DFT results

* Ni5Cu (P4/mmm), (110)-oriented surface, film thickness 6.9 Å: r2SCAN+rVV10 electronic density of states near the Fermi level (within about 0.2 eV) 1.197 states/eV per atom, spin polarisation near the Fermi level -70.45 %, highest spin moment of any atom 0.879 Bohr magnetons
* WGe2 (Pnma), (001) surface, 4.3 Å film: DFT (PBEsol) electronic density of states near the Fermi level (within about 0.2 eV) 0.696 states/eV per atom
* MgNi4As2 (P42/mnm), (001)-oriented surface, film thickness 7.3 Å: hybrid DFT (HSE06) electronic density of states near the Fermi level (within about 0.2 eV) 0.559 states/eV per atom
* Pt5Cu6Zn (Immm), (001)-oriented surface, film thickness 17.1 Å: r2SCAN+D3(BJ)+SOC electronic density of states near the Fermi level (within about 0.2 eV) 0.511 states/eV per atom
* Pd6ZnIn5 (C2/m), (010)-oriented surface, film thickness 20.5 Å: DFT (r2SCAN) electronic density of states near the Fermi level (within about 0.2 eV) 0.354 states/eV per atom
* YAg8 (I4/mmm): r2SCAN+D3(BJ) electronic density of states near the Fermi level (within about 0.2 eV) 0.395 states/eV per atom
* HfTi2C2N (P3m1), (11-20)-oriented surface, film thickness 9.3 Å: rev-vdW-DF2 electronic density of states near the Fermi level (within about 0.2 eV) 0.372 states/eV per atom
* La2CrAl3 (P63/mmc), (10-10) surface, 9.9 Å film: hybrid DFT (HSE06) electronic density of states near the Fermi level (within about 0.2 eV) 0.463 states/eV per atom, spin polarisation near the Fermi level 14.98 %, highest spin moment of any atom 3.905 Bohr magnetons
* ZrNb2N (P4/nmm), (101)-oriented surface, film thickness 9.4 Å: MS-B86bl electronic density of states near the Fermi level (within about 0.2 eV) 0.839 states/eV per atom
* Cu5Sb (C2/m), (010)-oriented surface, film thickness 5.6 Å: DFT (PBEsol) electronic density of states near the Fermi level (within about 0.2 eV) 0.327 states/eV per atom
* MnFe3Co (Imm2): DFT (PBEsol) (remark: doubtful) electronic density of states near the Fermi level (within about 0.2 eV) 1.262 states/eV per atom, spin polarisation near the Fermi level -18.73 %, highest spin moment of any atom 1.435 Bohr magnetons
* UPt3 (P63/mmc): DFT (PBEsol) electronic density of states near the Fermi level (within about 0.2 eV) 1.704 states/eV per atom, spin polarisation near the Fermi level 67.55 %, highest spin moment of any atom 1.185 Bohr magnetons; vs experiment: ordered moment 0.018 μB (for U, at the superconducting transition, by neutron diffraction, on a single crystal)